Calculated properties

Q: What does GFN1-xTB (tight binding) give for cubic boron monoarsenide (F-43m, no. 216) (-3% uniaxial strain parallel to [001])?
A: The atomic volume is 13 Å³ per atom.
Experiment gives unstrained BAs (F-43m) a volume of 13.63 Å³/atom (diffraction).

Task: estimate the HSE06+D3 result for PS (C2/c, no. 15).
Answer: atomic volume 25 Å³ per atom
Measurements on it find a volume of 23.57 Å³/atom (diffraction).

Q: What does hybrid DFT (HSE06) give for AgLiPtSb (F-43m, no. 216)?
A: The atomic volume is 17 Å³ per atom.

Q: What does hybrid DFT (HSE06) give for Zr4GeSn3 (P-43m)?
A: The atomic volume is 34 Å³ per atom.

Task: estimate the SevenNet-0 (machine-learned potential) result for ordered GaAs0.25P0.75 (I-42m, no. 121).
Answer: atomic volume 21 Å³ per atom

Task: estimate the SevenNet-l3i5 (machine-learned potential) result for ZnCdCuO3 (P-3m1, no. 164).
Answer: atomic volume 11 Å³ per atom

Task: estimate the DFT (r2SCAN) result for VWRhAg (Pmmm).
Answer: atomic volume 15 Å³ per atom

Q: What does MS0 give for ordered CuIn0.5Ga0.5O2 (P2/m, no. 10)?
A: The atomic volume is 12 Å³ per atom.

Q: What does HSE03 give for CdRh2Pt (Cmmm, no. 65)?
A: The atomic volume is 15 Å³ per atom.

Q: What does DFT (PBEsol) give for AuPd2RhMg4 (R-3m, no. 166) (-1% uniaxial strain parallel to [0001])?
A: The atomic volume is 16 Å³ per atom.

Q: What does MS-PBEl give for zinc silicon diarsenide (R3m, no. 160)?
A: The atomic volume is 22 Å³ per atom.

Q: What does optPBE-vdW give for AuNb7 (P4/mmm, no. 123) (at a pressure of 16 GPa)?
A: The atomic volume is 17 Å³ per atom.